DFT results

Q: What does r2SCAN+U give for LiMnO₂ in #74?
A: The maximum local magnetic moment is 3.70 μ_B, the μ_0M is 0.05 T, the absolute DOS spin polarization at E_F is 43 % and the E(lowest non-FM order) − E(FM) is -16 meV per magnetic atom.
In the lab, LiMnO2 (Pmmn) shows an ordered moment of 3.69 μB (for Mn, at 11 K, by neutron diffraction, on a powder).

Task: estimate the DFT (PBE) result for KMnCrF₆ in #216.
Answer: maximum local magnetic moment 4.12 μ_B and μ_0M 0.00 T

Q: What does r2SCAN+rVV10 give for Fe₂HfBr₁₀ in #12?
A: The maximum local magnetic moment is 3.91 μ_B, the μ_0M is 0.00 T and the E(lowest non-FM order) − E(FM) is -9 meV per magnetic atom.

Task: estimate the r2SCAN+U result for MnTcF₆ in #148.
Answer: maximum local magnetic moment 4.25 μ_B, μ_0M 0.21 T and E(lowest non-FM order) − E(FM) -34.1 meV per magnetic atom

Q: What does r2SCAN+U give for CuCoMnF₆ in #7 (remark: the magnetic order is undecided)?
A: The maximum local magnetic moment is 4.24 μ_B, the μ_0M is 0.00 T and the E(lowest non-FM order) − E(FM) is -28 meV per magnetic atom.

Q: What does DFT (PBE) give for NaMnFeF₈ in #44?
A: The maximum local magnetic moment is 3.66 μ_B, the μ_0M is 0.16 T and the E(lowest non-FM order) − E(FM) is -13 meV per magnetic atom.

Q: What does r2SCAN meta-GGA give for Cs₃Cu₂O₃ in #139?
A: The maximum local magnetic moment is 0.24 μ_B, the μ_0M is 0.06 T, the absolute DOS spin polarization at E_F is 100 % and the E(lowest non-FM order) − E(FM) is 1 meV per magnetic atom.

Q: What does r2SCAN+U+rVV10 give for CrOBr in Pmmn (remark: the magnetic order is undecided)?
A: The maximum local magnetic moment is 2.47 μ_B, the μ_0M is 0.67 T and the E(lowest non-FM order) − E(FM) is 0.0 meV per magnetic atom.

Task: estimate the r2SCAN meta-GGA result for URhGe in Pnma.
Answer: maximum local magnetic moment 2.04 μ_B, μ_0M 0.00 T and absolute DOS spin polarization at E_F 0.0 %
In experiments on it, the ordered moment is 0.42 μB (orthorhombic Pnma, for U, quoted from earlier experiment) and the saturation moment per atom is 0.13 μB.

Task: estimate the r2SCAN+U+rVV10 result for InCrCl3 in Cc.
Answer: maximum local magnetic moment 3.43 μ_B, μ_0M 0.00 T and E(lowest non-FM order) − E(FM) -16 meV per magnetic atom

Q: What does r2SCAN+D4 give for NO in Cmcm?
A: The maximum local magnetic moment is 0.23 μ_B, the μ_0M is 0.00 T, the absolute DOS spin polarization at E_F is 0.0 % and the E(lowest non-FM order) − E(FM) is -3 meV per magnetic atom.

Q: What does r2SCAN meta-GGA give for LuZr2Pt2 in P42/mnm?
A: The maximum local magnetic moment is 0.06 μ_B, the μ_0M is 0.02 T, the absolute DOS spin polarization at E_F is 3 % and the E(lowest non-FM order) − E(FM) is 0.0 meV per magnetic atom.

Task: estimate the r2SCAN+U result for Mn₂TiRuO₆ in #1.
Answer: maximum local magnetic moment 4.05 μ_B, μ_0M 0.85 T and E(lowest non-FM order) − E(FM) 32 meV per magnetic atom

Task: estimate the r2SCAN meta-GGA result for MnOs in #221.
Answer: maximum local magnetic moment 3.26 μ_B, μ_0M 1.31 T, absolute DOS spin polarization at E_F 81 % and E(lowest non-FM order) − E(FM) 74 meV per magnetic atom

Q: What does r2SCAN+U give for Ca₂MnO₃ in #71?
A: The maximum local magnetic moment is 4.31 μ_B, the μ_0M is 0.00 T and the E(lowest non-FM order) − E(FM) is -14 meV per magnetic atom.

Q: What does r2SCAN+rVV10 give for KNi2O4 in Pmmn (remark: the magnetic order is undecided)?
A: The maximum local magnetic moment is 0.81 μ_B and the μ_0M is 0.14 T.

Task: estimate the DFT (PBE) result for FeNiAs in #129.
Answer: maximum local magnetic moment 2.20 μ_B, μ_0M 0.00 T, absolute DOS spin polarization at E_F 0.0 % and E(lowest non-FM order) − E(FM) -108.4 meV per magnetic atom

Q: What does r2SCAN meta-GGA give for EuPt₄Ge₂ in #65?
A: The maximum local magnetic moment is 6.76 μ_B, the μ_0M is 0.67 T, the absolute DOS spin polarization at E_F is 30 % and the E(lowest non-FM order) − E(FM) is 4 meV per magnetic atom.

Q: What does r2SCAN+rVV10 give for Gd(OH)3 in Cmc21?
A: The maximum local magnetic moment is 6.90 μ_B, the μ_0M is 0.00 T and the E(lowest non-FM order) − E(FM) is -1 meV per magnetic atom.
In the lab, Gd(OH)3 (P63/m) shows a saturation moment per atom of 0.9986 μB (powder, in a saturating field, 2 K, SQUID magnetisation).

Task: estimate the r2SCAN meta-GGA result for CoPdHg8 in Pm-3m.
Answer: maximum local magnetic moment 1.42 μ_B, μ_0M 0.00 T, absolute DOS spin polarization at E_F 0.0 % and E(lowest non-FM order) − E(FM) -68 meV per magnetic atom

Q: What does r2SCAN meta-GGA give for CdVF₄ in #109 (remark: the magnetic order is undecided)?
A: The maximum local magnetic moment is 2.26 μ_B, the μ_0M is 0.42 T and the E(lowest non-FM order) − E(FM) is 1 meV per magnetic atom.

Task: estimate the r2SCAN meta-GGA result for Ca₃Mn₂Ni₇ in #160.
Answer: maximum local magnetic moment 3.69 μ_B, μ_0M 0.65 T, absolute DOS spin polarization at E_F 40 % and E(lowest non-FM order) − E(FM) 25.9 meV per magnetic atom

Q: What does r2SCAN+U give for BaCoSiO₄ in #173 (remark: the magnetic order is undecided)?
A: The maximum local magnetic moment is 2.48 μ_B, the μ_0M is 0.00 T and the E(lowest non-FM order) − E(FM) is 0.0 meV per magnetic atom.

Q: What does r2SCAN meta-GGA give for Li₂CrH₄ in #74?
A: The maximum local magnetic moment is 2.26 μ_B, the μ_0M is 0.62 T, the absolute DOS spin polarization at E_F is 46 % and the E(lowest non-FM order) − E(FM) is 7 meV per magnetic atom.

Task: estimate the r2SCAN+U result for Ba2MnTcO6 in Pmn21.
Answer: maximum local magnetic moment 2.45 μ_B, μ_0M 0.00 T and E(lowest non-FM order) − E(FM) -242 meV per magnetic atom

Task: estimate the r2SCAN+U result for Rb₃TiCl₂F₄ in #123.
Answer: maximum local magnetic moment 0.70 μ_B, μ_0M 0.00 T and E(lowest non-FM order) − E(FM) -25 meV per magnetic atom

Task: estimate the r2SCAN+U result for MnSi₂B₂O₈ in #147.
Answer: maximum local magnetic moment 4.38 μ_B, μ_0M 0.00 T and E(lowest non-FM order) − E(FM) 0.0 meV per magnetic atom

Q: What does r2SCAN meta-GGA give for Ti₂Mn₂SiC₃ in #194?
A: The maximum local magnetic moment is 1.84 μ_B, the μ_0M is 0.00 T, the absolute DOS spin polarization at E_F is 0.0 % and the E(lowest non-FM order) − E(FM) is -30 meV per magnetic atom.

Q: What does DFT (PBE) give for Na₂Gd₇C₄F₇ in #166?
A: The maximum local magnetic moment is 6.93 μ_B, the μ_0M is 0.25 T and the absolute DOS spin polarization at E_F is 100 %.

Q: What does r2SCAN+rVV10 give for Na₃UCl₇ in #186 (remark: the magnetic order is undecided)?
A: The maximum local magnetic moment is 1.86 μ_B and the μ_0M is 0.09 T.

Q: What does r2SCAN+U give for olivine FePO4 in Pnma?
A: The maximum local magnetic moment is 3.97 μ_B, the μ_0M is 0.00 T and the E(lowest non-FM order) − E(FM) is -56 meV per magnetic atom.
Experiment gives it an ordered moment of 4.15 μB (for Fe, at 2 K, by neutron diffraction, on a powder).

Q: What does r2SCAN+rVV10 give for Cs₂MnO₂ in #139?
A: The maximum local magnetic moment is 3.34 μ_B, the μ_0M is 0.00 T and the E(lowest non-FM order) − E(FM) is -71.6 meV per magnetic atom.